Computed values

* CuF (cuprous fluoride) (P63mc, #186): AM05 softest optical mode frequency at q = 0 (negative if unstable) 30.82 cm-1
* Cs (P63/mmc): PBE volume per atom 117.9 Å^3/atom [experiment: Cs (Im-3m): volume 111.66 Å³/atom (78 K, diffraction)]
* GeS6SiSn (Cc, #9): r2SCAN calculated E_g (direct) 2.323 eV
* HfSnS4 (Imma): HSE06 calculated E_g (direct) 1.239 eV
* Ge2S3Se, sheet, on the lattice of Sn2S3Se: PBEsol mean distance to the closest neighbouring atom 2.491 Å, thickness between the outermost atoms 2.781 Å, ⟨d_NN⟩ (Ge site, 6-fold coordination) 2.518 Å
* ZrIr3Si3Ge (Pm): PET-MAD-S 1.6 (machine-learned potential) G_VRH 72.97 GPa, Hill-averaged Young's modulus 189.7 GPa, Hill-averaged Poisson ratio 0.300, longitudinal wave speed c_L in a polycrystal 4.843 km s⁻¹, transverse wave speed c_T in a polycrystalline solid 2.591 km s⁻¹, Debye temperature from elastic constants 343.7 K
* Ba2InNbO6 (P4/mmm): PBE formation energy per atom -2.54 eV/atom
* InTi (Pm-3m, #221): PBEsol (remark: doubtful: it includes the strain energy of another functional's geometry) E − E(CuPt-type) -18.33 meV per atom
* BiSbSeTe2, sheet, both in-plane lattice constants changed by +1.5%: PET-OMat-S (machine-learned potential) total energy per atom referenced to zero strain 2.986 meV per atom, mean normal membrane stress (tension positive) 0.968 N/m
* SrMgHfZrO6 (Pmm2): PET-MAD-S 1.6 (machine-learned potential) volume per atom 14.2 Å^3/atom
* Au4FN (P-43m, #215), external pressure of 2.5 GPa: r2SCAN volume per atom 18.2 Å^3/atom
* TeF4 (tellurium(IV) fluoride) (P212121, #19): MACE-MPA-0+D3(BJ) (machine-learned potential) volume per atom 16.1 Å^3/atom [experiment: volume 16.07 Å³/atom (diffraction)]
* ordered Ga0.5Al0.5N (P3m1, #156): PBE formation energy per atom -0.92 eV/atom
* BeMg2Te6Zn3 (P3m1, #156): PBEsol directionally averaged hole effective mass (harmonic mean) 0.276 m_0
* GeSi4C5 (I-4m2): PET-OMat-S (machine-learned potential) G_VRH 172.8 GPa, Hill-averaged Young's modulus 401.6 GPa, stiffness matrix element C11 461.3 GPa, stiffness matrix element C12 18.55 GPa, stiffness matrix element C13 116.1 GPa, stiffness matrix element C33 359.4 GPa
* K2S (dipotassium sulfide) (Fm-3m, #225): HSE06 calculated band-gap energy 3.20 eV
* TiFeCl6 (R3): rVV10 formation energy per atom -1.44 eV/atom
* ordered W0.5Mo0.5Te2, sheet: PBE calculated band-gap energy 1.07 eV
* CSiTi2 (R-3m, #166): PBEsol a-axis length 3.024 Å, cell parameter along the c axis 19.29 Å, ρ 4.428 g/cm3, mean distance to the closest neighbouring atom 2.248 Å, shortest C–neighbor distance in the first coordination shell 2.099 Å, maximum first-shell C–neighbour separation r_max 2.099 Å
* Ga4O8Sn (C2/m, #12): GFN1-xTB (tight binding) volume per atom 11.5 Å^3/atom
* Hf2S7SeSn2 (P1, #1), +1.5% biaxial strain parallel to (001): GLLB-SC m_e* 0.70 m_0
* ordered Ge0.5Si0.5O2 (Cmmm, #65): PBE a-axis length 6.126 Å, b-axis lattice constant 6.202 Å, cell parameter along the c axis 2.801 Å, ρ 5.141 g/cm3, mean distance to the closest neighbouring atom 1.823 Å
* Mo3InTe3 (P63/m), -1.5% biaxial strain in the (0001) plane: PET-OMAD-S (machine-learned potential) total energy per atom referenced to zero strain 1.557 meV per atom, half-trace of the in-plane stress tensor (compression negative) -0.781 GPa
* C2NbSi (P63mc, #186), external pressure of 5 GPa: PET-OMAD-S (machine-learned potential) softest optical mode frequency at q = 0 (negative if unstable) 77.21 cm-1